Computed values

At the LDA (VWN) level, Ag2 Al1 Ni3 (space group #12) shows an electronic density of states near the Fermi level (within about 0.2 eV) of 0.500 states/eV per atom. According to BEEF-vdW, O1 Pb2 Po1 (space group #129) has a cell volume per atom of 29.5 A^3/atom. At the r2SCAN level, Pd4AuCuSn4 (space group Pm) shows an electronic density of states near the Fermi level (within about 0.2 eV) of 0.322 states/eV per atom. According to r2SCAN, Al1 La1 O6 P2 (space group #166) (at 5 GPa) (remark: doubtful) has a me* of 6.28 mₑ. According to rev-vdW-DF2, S6 Sn1 Ti1 Zr1 (space group #146) (+2% biaxial strain in the (0001) plane, other dimensions held) has a strain energy Es of 7.449 meV/atom and an average in-plane normal stress (+ tensile, − compressive) of 2.782 GPa. At the B1WC level, Ba2CN2H2 (space group #164) shows a cell volume per atom of 19.9 A^3/atom. According to r2SCAN, Ca8Te3SeH8 (space group C2/m) (remark: doubtful) has a reciprocal of the direction-averaged inverse hole effective mass of 0.551 mₑ. According to MACE-MPA-0 (machine-learned potential), Al2 Co2 Cu1 (space group #160) has a modulus of rigidity (Hill average) of 53.93 GPa, an aggregate Young's modulus Y (VRH) of 142.3 GPa, an elastic stiffness c11 of 216.7 GPa, an elastic stiffness c12 of 92.11 GPa, an elastic stiffness c13 of 77.24 GPa and an elastic stiffness c33 of 259.6 GPa. According to rVV10, C17H15NO4 (space group #1) (+2% biaxial strain in the (001) plane) (remark: doubtful) has a me* of 4.93 mₑ. Experimentally, C4H6Cl10Si4 (P-1) at ambient pressure has a volume of 18.94 Å³/atom (293 K, diffraction). According to rVV10, C4H6Cl10Si4 (space group #2) (at 4 GPa) has a cell volume per atom of 15.4 A^3/atom. At the r2SCAN level, C1 Pb1 Zr3 (space group #63) (-0.8% biaxial strain in the (010) plane) shows a cell volume per atom of 19.5 A^3/atom. At the r2SCAN level, C2 Fe1 Mg1 O6 (space group #148) shows a formation energy per atom of -1.83 eV atom⁻¹. At the PBEsol+DMFT level, TaMoAuAl5 (space group Pmm2) (-0.5% biaxial strain in the (100) plane) shows a largest paramagnetic-state d-shell local moment at long times of 0.098 μ_B, an instantaneous d-shell moment (maximum over sites) of 1.699 μ_B and a quasiparticle mass renormalization of 1.040. According to HSE06, Ga2 O4 Ta1 (space group #74) has a calculated bandgap energy of 0.00 eV. According to PBEsol, a sheet of BiOBr has an average in-plane Young's modulus Y2D of 87.35 N/m. At the HSE06 level, V2NbGa2 (space group P4/mbm) shows a cell volume per atom of 14.8 A^3/atom. According to HSE06+D3, CClSb (space group I4mm) has a calculated density of 2.240 g cm⁻³, an average nearest-neighbor distance ⟨dNN⟩ of 1.704 Å, a cell parameter a of 5.759 Å, a cell length c of 7.565 Å and a Sb-site bond distance averaged over the first neighbor shell of 1.860 Å. At the r2SCAN level, Co1 Ni1 Ru2 Si4 (space group #65) shows a calculated bandgap energy of 0.00 eV. At the rSCAN level, K2 O6 Ta1 Zr1 (space group #225) (remark: doubtful: it includes the strain energy of another functional's geometry) shows a formation energy per atom of -2.81 eV atom⁻¹. At the HSE06 level, Ga1 Mn1 Nb1 (space group #194) (remark: doubtful) shows a spin polarisation in the vicinity of the Fermi level of 4.25 %. According to vdW-DF-C09, Mn1 Rb1 Sb1 (space group #129) (remark: doubtful) has a reciprocal of the direction-averaged inverse hole effective mass of 0.770 mₑ. At the PBEsol level, Co2 Fe5 Ni1 (space group #35) (-1% uniaxial strain along [100]) shows a maximum first-shell bond length around iron of 2.434 Å and a mean strain normal to the load axis of 0.433 %. At the LDA level, Sn2Zr2Se7Te (space group Pm) shows a calculated bandgap energy of 0.00 eV. According to LDA, Br1 F3 Rb4 (space group #47) (on the lattice of Cs4F3Br) has a calculated bandgap energy of 3.69 eV.